Simulation summary

- InGaSe2 (P21/m): HISS computed Eg 1.2 eV
- rhombohedral ordered GaP0.6As0.2Sb0.2 (R3m, no. 160): GFN1-xTB (tight binding) V/N 24 Å³ per atom
- LaHfNbO6 (P-31c), -1% biaxial strain in the (0001) plane: DFT (r2SCAN) E(ε) − E(0) 2.706 meV atom⁻¹, half-trace of the in-plane stress tensor (compression negative) -3.043 GPa
- tetragonal RbCdAs (P4/nmm, no. 129): DFT-PBEsol GH 15.43 GPa, polycrystalline Young's modulus (Hill) 38.57 GPa, elastic constant C11 62.94 GPa, elastic constant C12 11.79 GPa, elastic constant C13 14.32 GPa, elastic constant C33 33.29 GPa
- CaCuTeF (P4/nmm), -0.75% biaxial strain in the (001) plane: DFT-PBEsol V/N 18 Å³ per atom
- tetradymite (Bi2Te2S), shear strain of +1.2% between the [11-20] and [0001] directions: rev-vdW-DF2 E(ε) − E(0) 0.291 meV atom⁻¹, tangential stress 0.239 GPa
- rhombohedral MgY2HfO6 (R-3, no. 148): DFT-PBEsol heat of formation -3.4 eV atom⁻¹
- rhombohedral In6AlP5As2 (R3m, no. 160): DFT-PBEsol conduction-band effective mass 0.04 mₑ
- rhombohedral ordered In0.25Ga0.25Al0.5N (R-3m, no. 166), -1% axial strain in the [0001] direction: DFT (r2SCAN) cell parameter a 3.003 Å, c lattice constant 29.36 Å, calculated density 6.398 g/cm³, mean nearest-neighbor separation 2.090 Å, shortest bond length from N to its first coordination sphere 2.051 Å, longest N–X distance (X = first-shell neighbor) 2.259 Å
- Mg2LaZn2 (I4/mmm), -2% biaxial strain in the (110) plane: TM near-Fermi-level density of states (DOS, window half-width ≈ 0.2 eV) 0.846 states/eV per atom, E(ε) − E(0) 6.792 meV atom⁻¹, half-trace of the in-plane stress tensor (compression negative) -2.160 GPa
- monoclinic KAgCdS2 (P2/c, no. 13): AM05 conduction-band effective mass 0.47 mₑ
- cubic BZO (Pm-3m, no. 221): r2SCAN0 V/N 15 Å³ per atom; vs experimental value: volume = 14.73 Å³/atom (diffraction)
- rhombohedral KMg2Cd2P3 (R-3m, no. 166): PET-OMat-S (machine-learned potential) heat of formation -0.5 eV atom⁻¹
- monoclinic ordered LuHf0.5Zr0.5NO2 (C2, no. 5): DFT (r2SCAN) lowest ω_opt(Γ) (< 0 if imaginary) 52.02 cm^-1, ε∞ (isotropic average) 5.483, directionally averaged long-wavelength refractive index 2.342
- monoclinic Ba2Sr2AsSbBr2 (P2/m, no. 10): PET-MAD-S 1.6 (machine-learned potential) S-wave velocity of the polycrystalline material 1.911 km s⁻¹, Debye temperature ΘD from the average sound velocity 187.2 K
- cubic ZrCu2Ga (Fm-3m, no. 225): rMS-RPBEl V/N 15 Å³ per atom